DFT results

r²SCAN+rVV10 gives Pb9TiO11 [P4] an average volume per atom of 18.1 Å^3/atom. r²SCAN+U gives copper(II) metavanadate (CuV2O6) [P-1] (remark: the magnetic order is undecided) a magnetization M of 0.00 μB/atom. r²SCAN+rVV10 predicts that SrNiIn4 [Cmcm] has an elongation of the crystal's equilibrium form of 1.01, an equilibrium crystal shape (ECS) flatness of 1.004, a fractional area of the dominant set of symmetry-equivalent faces on the Wulff polyhedron of 32 %, a weighted surface energy γ̄ (Wulff shape) of 0.98 J m⁻², a ΔE_f (5 nm particle) of -0.228 eV atom⁻¹ and a sphericity Ψ of the equilibrium particle shape of 0.96. DFT-r2SCAN predicts that Ir2Pt [P-3m1] has a magnetization M of 0.00 μB/atom. band alignment (HSE06, as a correction to r²SCAN+rVV10) predicts that Cs2NaAsBr6(1 1 1) surface [Fm-3m] (remark: about 1.0 eV more on a face of like energy) has a band-edge overpotential for oxygen evolution χ(O₂) at pH 7 (HSE06) of 0.38 eV. DFT-r2SCAN gives Mo16Ni31Sn [Fmm2] a theoretical density of 9.82 g/cm³, an energy relative to competing phases of 42 meV per atom, an E_coh of 4.96 eV atom⁻¹ and a total density of states (TDOS) at E_F of 0.69 per eV per atom. DFT-r2SCAN gives YCu4Ge2(2 1 1) surface [P42/mnm] (remark: on (211), O next to Y, H to Ge and Y) an E_a(H2O* dissociation, r2SCAN) of 0.71 eV and a r2SCAN saddle-point energy for H2O dissociation of -0.374 eV. DFT-r2SCAN gives Ti6Ni16Si7 [Fm-3m] a magnetization M of 0.00 μB/atom. DFT-r2SCAN predicts that thorium orthogermanate (ThGeO4) [I41/a] has an average volume per atom of 12.8 Å^3/atom. In the lab, ThGeO4 (I41/amd) shows a volume of 14.24 Å³/atom (diffraction). DFT-r2SCAN predicts that Zr15RuSi16 [C2] has a theoretical density of 5.74 g/cm³, an energy relative to competing phases of 67 meV per atom, an E_coh of 6.09 eV atom⁻¹ and a total density of states (TDOS) at E_F of 0.44 per eV per atom. DFT-HSE06 predicts that Zn2HfO4 [P4122] has a calculated smallest direct gap of 4.59 eV, a calculated SOC-corrected band gap of 4.59 eV, a theoretical density of 7.50 g/cm³ and an energy relative to competing phases of 74 meV per atom. DFT-r2SCAN predicts that Gd5Y3O12 [C2/c] has an average volume per atom of 15.4 Å^3/atom. DFT-r2SCAN predicts that HfZnGe2(1 1 2) surface [P4/nmm] has a surface energy σ of 1.12 J m⁻². DD-RSH-CAM with spin-orbit coupling gives CsBSe3 [P21/c] a calculated energy gap of 3.56 eV. r²SCAN+rVV10 predicts that OsGa15Si8Te8 [C2] has a rigidity modulus of 33 GPa and a Young's modulus (Y) of 83 GPa. DFT-r2SCAN gives TiNiOs [P63/mmc] an average volume per atom of 13.2 Å^3/atom. DFT-r2SCAN predicts that PtAg5 [P-62m] has an average volume per atom of 16.9 Å^3/atom. DFT-r2SCAN gives the (20-3) surface of Hf3C2O [C2/m] a surface energy σ of 1.99 J m⁻². DFT-r2SCAN predicts that Nb2SnB(0001) surface [P63/mmc] has an adsorption energy E_ads of F at the r2SCAN level of -2.542 eV. r²SCAN with the RPA's correction gives a neutral Pt vacancy in L11 PtCu [R-3m] a RPA-corrected E_f(V_Pt) of 1.94 eV. DD-r²SCANH with spin-orbit coupling gives ZnTe [F-43m] a calculated energy gap of 2.20 eV. Experimentally, it has a band gap of 2.26 eV (bulk). DFT-HSE06 gives potassium yttrium diphosphate (KYP2O7) [Cmcm] a calculated smallest direct gap of 7.11 eV and a calculated SOC-corrected band gap of 7.11 eV. DFT-r2SCAN predicts that low-temperature Ru2Ge3 has an average volume per atom of 15.2 Å^3/atom. When Ru2Ge3 (Pbcn) is measured, the volume is 14.68 Å³/atom (diffraction). DD-RSH-CAM with spin-orbit coupling gives Zn3Mo2O9 [P21/m] a calculated difference between the lowest direct and fundamental band gaps (E_dir − E_g) in DD-RSH-CAM of 0.05 eV. band alignment in G0W0 (on r²SCAN's bands) gives the (0001) surface of In2TeS [P3m1] (remark: from the mean of two unlike faces) a G0W0 ionization potential of 5.65 eV and a G0W0 electron affinity of the most stable surface of 4.08 eV. DFT-r2SCAN predicts that Al3BC [P63cm] has a magnetization M of 0.00 μB/atom. DFT-r2SCAN predicts that MnAu2 [I4/mmm] has an average vacancy-set energy of 1.03 eV. r²SCAN+U gives Ca2Fe7O11 [C2/m] a formation energy of -1.96 eV atom⁻¹. r²SCAN+U predicts that LiZn7Ni8O16 [R-3m] has a rigidity modulus of 70 GPa and a Young's modulus (Y) of 188 GPa. PBE0 gives MgIrO4 [Cmmm] a calculated smallest direct gap of 1.61 eV, a theoretical density of 7.20 g/cm³ and an energy relative to competing phases of 85 meV per atom. DFT-r2SCAN gives NdCo2Ge2 [I4/mmm] an incompressibility of 114 GPa. DFT-r2SCAN gives MgCrO4 [C2/m] an average volume per atom of 12.3 Å^3/atom. When it is measured, the volume is 12.47 Å³/atom (diffraction).